Computed values

Within DFT (PBEsol), TaW5CN5 (P3m1) is found to have a formation energy of -0.09 eV/atom.
HfGeSi2O8 (P3m1) was studied in DFT (PBEsol), where its formation energy equals -2.61 eV/atom.
As measured, AuCd (Pm-3m) has a formation enthalpy of -37.8 kJ/mol. CsCl-type AuCd was studied in DFT (PBE), where its formation energy equals -0.19 eV/atom.
Pt5SnPb (P4/mmm) was studied in BLYP (remark: doubtful: it includes the strain energy of another functional's geometry), where its formation energy equals -0.13 eV/atom.
Within DFT (PBEsol), NiAs2 (Fm-3m) is found to have a formation energy of -0.17 eV/atom.
NiFeOS (R3m) was studied in DFT (LDA) (remark: doubtful: it includes the strain energy of another functional's geometry), where its formation energy equals -0.62 eV/atom.
Within rev-vdW-DF2, AuFeOS (R3m) is found to have a formation energy of -0.47 eV/atom.
Within DFT (PBE), Sr2Ca2Bi2O (Imm2) is found to have a formation energy of -1.58 eV/atom.
Within PET-OMat-S (machine-learned potential), Sn2ZnSeTe2 (P3m1) is found to have a formation energy of -0.30 eV/atom.
Within PET-MAD-S 1.6 (machine-learned potential), Bi2P2Se3 (R-3m) (remark: doubtful: it relaxed to a cell whose proportions differ from the given one's by over 8%) is found to have a formation energy of 0.13 eV/atom.
Within PBE+D3(BJ), TiPtS2Se2 (P-3m1) is found to have a formation energy of -0.79 eV/atom.
Within DFT (LDA), CuHfN2 (P3m1) is found to have a formation energy of -0.92 eV/atom.
Within DFT (r2SCAN), Sc2GeHfO7 (Cm) is found to have a formation energy of -3.28 eV/atom.
Within DFT (PBE), Ti2GeO (Cmmm) is found to have a formation energy of -1.24 eV/atom.
Within PET-OMat-S (machine-learned potential), Li4AgCuBi2 (R3m) is found to have a formation energy of -0.31 eV/atom.
Zr3As (P63/mmc) was studied in DFT (r2SCAN), where its formation energy equals -0.44 eV/atom.